DFT results

Compound  Space group  System  Functional  Remark  Result  experiment
ScSb3Se4Te2  Cm  -  PET-OMat-S+D3(BJ) (machine-learned potential)  without LO-TO splitting  highest phonon wavenumber at q = 0 (without LO–TO splitting) 235 cm^-1  -
C12H4F4Cl2O2  P-1  -  r2SCAN+D3(BJ)  -  atomic volume 12.4 Å³/atom  -
NiAgCu6  P2/m  5 GPa  r2SCAN+rVV10  -  atomic volume 11.6 Å³/atom  -
KCuS  Cmcm  -  r²SCAN  -  ΔHf -0.85 eV atom⁻¹  -
Na2MnSiSe4  P-4  -  r2SCANh  -  highest spin magnetic moment among all atomic sites 4.435 μB  -
MnBeSeTe  P3m1  -  PBEsol  -  ΔHf -0.21 eV atom⁻¹  -
Pb5HgSe3Te3  P3m1  -  HSE06  -  mass per unit volume 8.360 g/cm3; average distance from each atom to its closest neighbor 3.097 Å; unit-cell parameter a 4.442 Å; c 21.58 Å; mean Hg-site bond distance (CN = 6) 2.962 Å  -
TaCo4Au  F-43m  ferromagnetic configuration  HSE06  -  density of states within about 0.2 eV of the Fermi energy 0.506 states/eV per atom; spin polarization near EF -41.70 %; highest spin magnetic moment among all atomic sites 1.946 μB  -
K2SBr3Cl3  Fmm2  -  SevenNet-0 (machine-learned potential)  doubtful: it relaxed to a cell whose proportions differ from the given one's by over 8%  atomic volume 30.2 Å³/atom  -
ordered NaZnGe0.5Sn0.5  P-6m2  -  HSE06  -  ΔHf -0.04 eV atom⁻¹  -
MnCo2Pb  Fm-3m  ε_[001] = -1.5%, uniaxial  PBEsol  -  magnetic moment 1.28 Bohr magnetons per atom  -
C14H12N2S4  P-1  8 GPa  r2SCAN+D3(BJ)  -  atomic volume 8.6 Å³/atom  -
ordered BaMg2Zn0.5Cd0.5Cu  P4mm  -  PET-OMat-S (machine-learned potential)  -  G_Hill 12.83 GPa; modulus of elasticity (Hill average) 34.08 GPa; second-order elastic constant C11 42.40 GPa; second-order elastic constant C12 27.57 GPa; second-order elastic constant C13 27.79 GPa; second-order elastic constant C33 47.79 GPa  -
C2H12Ga2N2  P21/c  -  rVV10  -  calculated direct band gap 4.584 eV  -
YNiIn  P-62m  -  r²SCAN  -  density of states within about 0.2 eV of the Fermi energy 0.752 states/eV per atom  -
Ag7Ga  Pmmm  -  GFN1-xTB (tight binding)  -  G_Hill 19.69 GPa; modulus of elasticity (Hill average) 55.30 GPa; ν (Hill average) 0.404; polycrystalline longitudinal sound velocity 3.659 km/s; vt (polycrystal) 1.467 km/s; Debye temperature from elastic constants 186.4 K  -
Ti3NbCu2  P4/mmm  -  WC+SOC  -  density of states within about 0.2 eV of the Fermi energy 1.465 states/eV per atom  -
Au5Zn4Al  P4/mmm  -  HSE12+SOC  -  density of states within about 0.2 eV of the Fermi energy 0.207 states/eV per atom  -
CuCoSnSe4  Imma  biaxially strained by +1% in the (001) plane  HSEsol  -  calculated direct band gap 0.751 eV  -
Sc4PSe3  I4/mmm  -  AM05  -  density of states within about 0.2 eV of the Fermi energy 0.419 states/eV per atom  -
LaInCl6  C2/c  -  rev-vdW-DF2  -  CBM effective mass 0.91 m_0  -
WSBr4  P-1  0.5 GPa  PET-OMAD-S+D3(BJ) (machine-learned potential)  -  atomic volume 25.1 Å³/atom  WSBr4 (P21/c) at ambient pressure: volume = 29.21 Å³/atom (diffraction)
Pd2Ni  Pnma  no spin  r²SCAN  -  atomic volume 13.6 Å³/atom  -
rutile VO2  -  -  MS2  -  magnetic moment 0.33 Bohr magnetons per atom  -
Hf4MoC2N3  I4mm  -  PBEsol  -  density of states within about 0.2 eV of the Fermi energy 0.370 states/eV per atom  -
MnPtCu2  P4/mmm  10 GPa  LDA  -  density of states within about 0.2 eV of the Fermi energy 0.509 states/eV per atom; mean magnitude of the group velocity on the Fermi surface 4.030 10⁵ m/s; spin polarization near EF -36.13 %; highest spin magnetic moment among all atomic sites 3.578 μB; orbital magnetic moment of the most magnetic element 0.021 μB  -
MgPb4SSe4  I4/m  -  PET-OMAD-S (machine-learned potential)  -  second-order elastic constant C44 12.61 GPa; ν (Hill average) 0.289; polycrystalline longitudinal sound velocity 3.296 km/s; vt (polycrystal) 1.796 km/s; Debye temperature from elastic constants 200.3 K  -
LuMoN3  Ama2  -  BEEF-vdW  -  lowest photon energy hν with α ≥ 10 μm⁻¹ 1.819 eV; R(589 nm) 31.56 %; real refractive index (589 nm) 3.396; optical extinction coefficient at a wavelength of 589 nm 0.724; real refractive index (193 nm) 2.117; optical extinction coefficient at a wavelength of 193 nm 1.819  -
V4ZnC2As  P-6m2  ε_[11-20] = +0.75%, uniaxial  PBEsol  -  density of states within about 0.2 eV of the Fermi energy 0.529 states/eV per atom; E_strained − E_unstrained 0.586 meV per atom; uniaxial stress (+ tensile, − compressive) 2.120 GPa  -
InGeP  P3m1  biaxially strained by -1.5% in the (0001) plane  PBEsol  -  E_strained − E_unstrained 5.137 meV per atom; mean in-plane stress (negative in compression) -2.200 GPa  -
cadmium dolomite (Mg0.5Cd0.5CO3)  -  -  PBEsol  doubtful  harmonic mean of the directional hole effective masses 2.693 m_0  -
ordered Ga0.75Al0.25P0.625Sb0.375  R3m  biaxially strained by -1.6% in the (11-20) plane  PBEsol  -  E_strained − E_unstrained 5.340 meV per atom; mean in-plane stress (negative in compression) -2.234 GPa  -